Task: estimate the PBEsol, harmonic result for monoclinic KAlSi2O6 in P21.
Answer: lowest optical phonon at Γ (negative if imaginary) by PBEsol 66 cm⁻¹, highest phonon at Γ without the LO shift by PBEsol 1120 cm⁻¹, lowest phonon among the waves that double the cell (negative if imaginary) by PBEsol 10 cm⁻¹, most imaginary phonon (negative, or 0 if there is none) by PBEsol 0 cm⁻¹, top of the phonon spectrum by PBEsol 1160 cm⁻¹ and mean phonon frequency by PBEsol 474 cm⁻¹

Task: estimate the PBEsol, harmonic result for Heusler LaCu2In.
Answer: lowest optical phonon at Γ (negative if imaginary) by PBEsol 85 cm⁻¹, highest phonon at Γ without the LO shift by PBEsol 154 cm⁻¹, lowest phonon among the waves that double the cell (negative if imaginary) by PBEsol 22 cm⁻¹, frequency of the most imaginary phonon by PBEsol (negative, or 0 if there is none) 0 cm⁻¹, top of the phonon spectrum by PBEsol 159 cm⁻¹ and mean phonon frequency by PBEsol 100 cm⁻¹

Q: What does PBEsol, harmonic give for rhombohedral RbCu2Si in R-3m?
A: The lowest optical phonon at Γ (negative if imaginary) by PBEsol is 37 cm⁻¹, the highest phonon at Γ without the LO shift by PBEsol is 347 cm⁻¹, the lowest phonon among the waves that double the cell (negative if imaginary) by PBEsol is 22 cm⁻¹, the most imaginary phonon (negative, or 0 if there is none) by PBEsol is 0 cm⁻¹, the top of the phonon spectrum by PBEsol is 366 cm⁻¹ and the mean phonon frequency by PBEsol is 160 cm⁻¹.

Q: What does PBEsol, harmonic give for MgBe2N2 in P-3m1?
A: The lowest optical phonon at Γ (negative if imaginary) by PBEsol is 323 cm⁻¹, the highest phonon at Γ without the LO shift by PBEsol is 794 cm⁻¹, the lowest phonon among the waves that double the cell (negative if imaginary) by PBEsol is 211 cm⁻¹, the most imaginary phonon (negative, or 0 if there is none) by PBEsol is 0 cm⁻¹, the top of the phonon spectrum by PBEsol is 950 cm⁻¹ and the mean phonon frequency by PBEsol is 553 cm⁻¹.

Q: What does PBEsol, harmonic give for CsBa2LuS4 in Cmmm?
A: The lowest optical phonon at Γ (negative if imaginary) by PBEsol is 49 cm⁻¹, the highest phonon at Γ without the LO shift by PBEsol is 255 cm⁻¹, the lowest phonon among the waves that double the cell (negative if imaginary) by PBEsol is 37 cm⁻¹, the most imaginary phonon (negative, or 0 if there is none) by PBEsol is 0 cm⁻¹, the top of the phonon spectrum by PBEsol is 266 cm⁻¹ and the mean phonon frequency by PBEsol is 139 cm⁻¹.

Q: What does PBEsol, harmonic give for tetragonal SrAu2Si2 in I4/mmm (element: Au)?
A: The lowest optical phonon at Γ (negative if imaginary) by PBEsol is 59 cm⁻¹, the highest phonon at Γ without the LO shift by PBEsol is 393 cm⁻¹, the lowest phonon among the waves that double the cell (negative if imaginary) by PBEsol is 52 cm⁻¹, the most imaginary phonon (negative, or 0 if there is none) by PBEsol is 0 cm⁻¹, the top of the phonon spectrum by PBEsol is 395 cm⁻¹ and the mean phonon frequency by PBEsol is 157 cm⁻¹.

Task: estimate the PBEsol, harmonic result for hexagonal LuRhSn in P-62m (element: Sn).
Answer: lowest optical phonon at Γ (negative if imaginary) by PBEsol 78 cm⁻¹, highest phonon at Γ without the LO shift by PBEsol 194 cm⁻¹, lowest phonon among the waves that double the cell (negative if imaginary) by PBEsol 12 cm⁻¹, most imaginary phonon (negative, or 0 if there is none) by PBEsol 0 cm⁻¹, top of the phonon spectrum by PBEsol 210 cm⁻¹ and mean phonon frequency by PBEsol 120 cm⁻¹

Task: estimate the PBEsol, harmonic result for rhombohedral NiCoMn2O6 in R3.
Answer: lowest optical phonon at Γ (negative if imaginary) by PBEsol 180 cm⁻¹, highest phonon at Γ without the LO shift by PBEsol 627 cm⁻¹, lowest phonon among the waves that double the cell (negative if imaginary) by PBEsol 114 cm⁻¹, most imaginary phonon (negative, or 0 if there is none) by PBEsol 0 cm⁻¹, top of the phonon spectrum by PBEsol 639 cm⁻¹ and mean phonon frequency by PBEsol 384 cm⁻¹

Task: estimate the PBEsol, harmonic result for tetragonal CePtN in P4/nmm.
Answer: lowest optical phonon at Γ (negative if imaginary) by PBEsol 44 cm⁻¹, highest phonon at Γ without the LO shift by PBEsol 517 cm⁻¹, lowest phonon among the waves that double the cell (negative if imaginary) by PBEsol -18 cm⁻¹, most imaginary phonon (negative, or 0 if there is none) by PBEsol -18 cm⁻¹ and top of the phonon spectrum by PBEsol 637 cm⁻¹

Q: What does PBEsol, harmonic give for In2Bi in P63/mmc?
A: The lowest optical phonon at Γ (negative if imaginary) by PBEsol is -10 cm⁻¹, the highest phonon at Γ without the LO shift by PBEsol is 101 cm⁻¹, the lowest phonon among the waves that double the cell (negative if imaginary) by PBEsol is -7 cm⁻¹, the most imaginary phonon (negative, or 0 if there is none) by PBEsol is -10 cm⁻¹ and the top of the phonon spectrum by PBEsol is 111 cm⁻¹.

Task: estimate the PBEsol, harmonic result for trigonal TlLaSnCl6 in P3.
Answer: lowest optical phonon at Γ (negative if imaginary) by PBEsol 18 cm⁻¹, highest phonon at Γ without the LO shift by PBEsol 244 cm⁻¹, lowest phonon among the waves that double the cell (negative if imaginary) by PBEsol 15 cm⁻¹, most imaginary phonon (negative, or 0 if there is none) by PBEsol 0 cm⁻¹, top of the phonon spectrum by PBEsol 244 cm⁻¹ and mean phonon frequency by PBEsol 124 cm⁻¹

Q: What does PBEsol, harmonic give for trigonal NaAl(SO4)2 in P-3?
A: The lowest optical phonon at Γ (negative if imaginary) by PBEsol is -46 cm⁻¹, the highest phonon at Γ without the LO shift by PBEsol is 1277 cm⁻¹, the lowest phonon among the waves that double the cell (negative if imaginary) by PBEsol is -49 cm⁻¹, the most imaginary phonon (negative, or 0 if there is none) by PBEsol is -49 cm⁻¹ and the top of the phonon spectrum by PBEsol is 1281 cm⁻¹.

Q: What does PBEsol, harmonic give for tetragonal Ti2AuBe2 in P4/mbm (element: Au)?
A: The lowest optical phonon at Γ (negative if imaginary) by PBEsol is 83 cm⁻¹, the highest phonon at Γ without the LO shift by PBEsol is 609 cm⁻¹, the lowest phonon among the waves that double the cell (negative if imaginary) by PBEsol is -46 cm⁻¹, the most imaginary phonon (negative, or 0 if there is none) by PBEsol is -46 cm⁻¹ and the top of the phonon spectrum by PBEsol is 609 cm⁻¹.

Q: What does PBEsol, harmonic give for trigonal YAuSiH in P-3m1?
A: The lowest optical phonon at Γ (negative if imaginary) by PBEsol is 77 cm⁻¹, the highest phonon at Γ without the LO shift by PBEsol is 1064 cm⁻¹, the lowest phonon among the waves that double the cell (negative if imaginary) by PBEsol is 36 cm⁻¹, the most imaginary phonon (negative, or 0 if there is none) by PBEsol is 0 cm⁻¹, the top of the phonon spectrum by PBEsol is 1064 cm⁻¹ and the mean phonon frequency by PBEsol is 346 cm⁻¹.

Q: What does PBEsol, harmonic give for tetragonal LaIrGe in I41md?
A: The lowest optical phonon at Γ (negative if imaginary) by PBEsol is 29 cm⁻¹, the highest phonon at Γ without the LO shift by PBEsol is 257 cm⁻¹, the lowest phonon among the waves that double the cell (negative if imaginary) by PBEsol is 18 cm⁻¹, the most imaginary phonon (negative, or 0 if there is none) by PBEsol is 0 cm⁻¹, the top of the phonon spectrum by PBEsol is 258 cm⁻¹ and the mean phonon frequency by PBEsol is 122 cm⁻¹.

Q: What does PBEsol, harmonic give for orthorhombic perovskite MgGeO3?
A: The lowest optical phonon at Γ (negative if imaginary) by PBEsol is -59 cm⁻¹, the highest phonon at Γ without the LO shift by PBEsol is 738 cm⁻¹, the lowest phonon among the waves that double the cell (negative if imaginary) by PBEsol is 73 cm⁻¹, the most imaginary phonon (negative, or 0 if there is none) by PBEsol is -59 cm⁻¹ and the top of the phonon spectrum by PBEsol is 778 cm⁻¹.
As measured, MgGeO3 (R-3) has a highest zone-centre phonon of 719 cm⁻¹ (powder, 293 K, Raman spectroscopy).

Q: What does PBEsol, harmonic give for cubic MgNiH3 in Pm-3m (element: H)?
A: The lowest optical phonon at Γ (negative if imaginary) by PBEsol is 157 cm⁻¹, the highest phonon at Γ without the LO shift by PBEsol is 1431 cm⁻¹, the lowest phonon among the waves that double the cell (negative if imaginary) by PBEsol is 62 cm⁻¹, the most imaginary phonon (negative, or 0 if there is none) by PBEsol is 0 cm⁻¹, the top of the phonon spectrum by PBEsol is 1784 cm⁻¹ and the mean phonon frequency by PBEsol is 607 cm⁻¹.

Q: What does PBEsol, harmonic give for orthorhombic TaNbSn in Cmcm (element: Sn)?
A: The lowest optical phonon at Γ (negative if imaginary) by PBEsol is 88 cm⁻¹, the highest phonon at Γ without the LO shift by PBEsol is 216 cm⁻¹, the lowest phonon among the waves that double the cell (negative if imaginary) by PBEsol is 63 cm⁻¹, the most imaginary phonon (negative, or 0 if there is none) by PBEsol is 0 cm⁻¹, the top of the phonon spectrum by PBEsol is 222 cm⁻¹ and the mean phonon frequency by PBEsol is 150 cm⁻¹.

Q: What does PBEsol, harmonic give for tetragonal SrZnPF in P4/nmm (element: Zn)?
A: The lowest optical phonon at Γ (negative if imaginary) by PBEsol is 78 cm⁻¹, the highest phonon at Γ without the LO shift by PBEsol is 332 cm⁻¹, the lowest phonon among the waves that double the cell (negative if imaginary) by PBEsol is 49 cm⁻¹, the most imaginary phonon (negative, or 0 if there is none) by PBEsol is 0 cm⁻¹, the top of the phonon spectrum by PBEsol is 382 cm⁻¹ and the mean phonon frequency by PBEsol is 191 cm⁻¹.

Task: estimate the PBEsol, harmonic result for HfAuAl in F-43m (element: Au).
Answer: lowest optical phonon at Γ (negative if imaginary) by PBEsol 163 cm⁻¹, highest phonon at Γ without the LO shift by PBEsol 259 cm⁻¹, lowest phonon among the waves that double the cell (negative if imaginary) by PBEsol 72 cm⁻¹, most imaginary phonon (negative, or 0 if there is none) by PBEsol 0 cm⁻¹, top of the phonon spectrum by PBEsol 294 cm⁻¹ and mean phonon frequency by PBEsol 171 cm⁻¹

Task: estimate the PBEsol, harmonic result for PbFCl-type BaHCl.
Answer: lowest optical phonon at Γ (negative if imaginary) by PBEsol 78 cm⁻¹, highest phonon at Γ without the LO shift by PBEsol 889 cm⁻¹, lowest phonon among the waves that double the cell (negative if imaginary) by PBEsol 36 cm⁻¹, most imaginary phonon (negative, or 0 if there is none) by PBEsol 0 cm⁻¹, top of the phonon spectrum by PBEsol 979 cm⁻¹ and mean phonon frequency by PBEsol 340 cm⁻¹

Q: What does PBEsol, harmonic give for ThAu2Si2 in I4/mmm (element: Au)?
A: The lowest optical phonon at Γ (negative if imaginary) by PBEsol is 44 cm⁻¹, the highest phonon at Γ without the LO shift by PBEsol is 463 cm⁻¹, the lowest phonon among the waves that double the cell (negative if imaginary) by PBEsol is 41 cm⁻¹, the most imaginary phonon (negative, or 0 if there is none) by PBEsol is 0 cm⁻¹, the top of the phonon spectrum by PBEsol is 463 cm⁻¹ and the mean phonon frequency by PBEsol is 160 cm⁻¹.

Q: What does PBEsol, harmonic give for Na2MoO4 in Fddd (element: Na)?
A: The lowest optical phonon at Γ (negative if imaginary) by PBEsol is 22 cm⁻¹, the highest phonon at Γ without the LO shift by PBEsol is 902 cm⁻¹, the lowest phonon among the waves that double the cell (negative if imaginary) by PBEsol is 30 cm⁻¹, the most imaginary phonon (negative, or 0 if there is none) by PBEsol is 0 cm⁻¹, the top of the phonon spectrum by PBEsol is 906 cm⁻¹ and the mean phonon frequency by PBEsol is 317 cm⁻¹.
When Na2MoO4 (cubic spinel, Fd-3m) is measured, the highest zone-centre phonon is 888 cm⁻¹ (powder, 300 K, Raman spectroscopy).

Q: What does PBEsol, harmonic give for hexagonal MgGa2 in P63/mmc (at: M)?
A: The lowest optical phonon at Γ (negative if imaginary) by PBEsol is 88 cm⁻¹, the highest phonon at Γ without the LO shift by PBEsol is 220 cm⁻¹, the lowest phonon among the waves that double the cell (negative if imaginary) by PBEsol is 2 cm⁻¹, the most imaginary phonon (negative, or 0 if there is none) by PBEsol is 0 cm⁻¹, the top of the phonon spectrum by PBEsol is 241 cm⁻¹ and the mean phonon frequency by PBEsol is 145 cm⁻¹.

Q: What does PBEsol, harmonic give for Hf3CuAu2Al3 in P-62m (element: Au)?
A: The lowest optical phonon at Γ (negative if imaginary) by PBEsol is 94 cm⁻¹, the highest phonon at Γ without the LO shift by PBEsol is 342 cm⁻¹, the lowest phonon among the waves that double the cell (negative if imaginary) by PBEsol is 58 cm⁻¹, the most imaginary phonon (negative, or 0 if there is none) by PBEsol is 0 cm⁻¹, the top of the phonon spectrum by PBEsol is 357 cm⁻¹ and the mean phonon frequency by PBEsol is 165 cm⁻¹.

Q: What does PBEsol, harmonic give for tetragonal LiPd2Al in I4/mmm?
A: The lowest optical phonon at Γ (negative if imaginary) by PBEsol is 132 cm⁻¹, the highest phonon at Γ without the LO shift by PBEsol is 439 cm⁻¹, the lowest phonon among the waves that double the cell (negative if imaginary) by PBEsol is 91 cm⁻¹, the most imaginary phonon (negative, or 0 if there is none) by PBEsol is 0 cm⁻¹, the top of the phonon spectrum by PBEsol is 447 cm⁻¹ and the mean phonon frequency by PBEsol is 241 cm⁻¹.

Task: estimate the PBEsol, harmonic result for rhombohedral PbSnO3 in R3c.
Answer: lowest optical phonon at Γ (negative if imaginary) by PBEsol 63 cm⁻¹, highest phonon at Γ without the LO shift by PBEsol 708 cm⁻¹, lowest phonon among the waves that double the cell (negative if imaginary) by PBEsol 54 cm⁻¹, most imaginary phonon (negative, or 0 if there is none) by PBEsol 0 cm⁻¹, top of the phonon spectrum by PBEsol 708 cm⁻¹ and mean phonon frequency by PBEsol 271 cm⁻¹

Q: What does PBEsol, harmonic give for hexagonal Pt2HgTe in P-6m2 (element: Te)?
A: The lowest optical phonon at Γ (negative if imaginary) by PBEsol is 88 cm⁻¹, the highest phonon at Γ without the LO shift by PBEsol is 172 cm⁻¹, the lowest phonon among the waves that double the cell (negative if imaginary) by PBEsol is 31 cm⁻¹, the most imaginary phonon (negative, or 0 if there is none) by PBEsol is 0 cm⁻¹, the top of the phonon spectrum by PBEsol is 187 cm⁻¹ and the mean phonon frequency by PBEsol is 101 cm⁻¹.

Task: estimate the PBEsol, harmonic result for ScHfAl3C4 in P63mc.
Answer: lowest optical phonon at Γ (negative if imaginary) by PBEsol 58 cm⁻¹, highest phonon at Γ without the LO shift by PBEsol 794 cm⁻¹, lowest phonon among the waves that double the cell (negative if imaginary) by PBEsol 38 cm⁻¹, most imaginary phonon (negative, or 0 if there is none) by PBEsol 0 cm⁻¹, top of the phonon spectrum by PBEsol 824 cm⁻¹ and mean phonon frequency by PBEsol 415 cm⁻¹

Task: estimate the PBEsol, harmonic result for elpasolite Cs2KBiF6.
Answer: lowest optical phonon at Γ (negative if imaginary) by PBEsol -69 cm⁻¹, highest phonon at Γ without the LO shift by PBEsol 458 cm⁻¹, lowest phonon among the waves that double the cell (negative if imaginary) by PBEsol -66 cm⁻¹, most imaginary phonon (negative, or 0 if there is none) by PBEsol -69 cm⁻¹ and top of the phonon spectrum by PBEsol 458 cm⁻¹

Task: estimate the PBEsol, harmonic result for orthorhombic BaPbLaF7 in Imm2.
Answer: lowest optical phonon at Γ (negative if imaginary) by PBEsol -45 cm⁻¹, highest phonon at Γ without the LO shift by PBEsol 394 cm⁻¹, lowest phonon among the waves that double the cell (negative if imaginary) by PBEsol -68 cm⁻¹, most imaginary phonon (negative, or 0 if there is none) by PBEsol -68 cm⁻¹ and top of the phonon spectrum by PBEsol 423 cm⁻¹

Task: estimate the PBEsol, harmonic result for trigonal YAgSe2 in P-3m1 (element: Ag).
Answer: lowest optical phonon at Γ (negative if imaginary) by PBEsol 51 cm⁻¹, highest phonon at Γ without the LO shift by PBEsol 203 cm⁻¹, lowest phonon among the waves that double the cell (negative if imaginary) by PBEsol 31 cm⁻¹, most imaginary phonon (negative, or 0 if there is none) by PBEsol 0 cm⁻¹, top of the phonon spectrum by PBEsol 234 cm⁻¹ and mean phonon frequency by PBEsol 117 cm⁻¹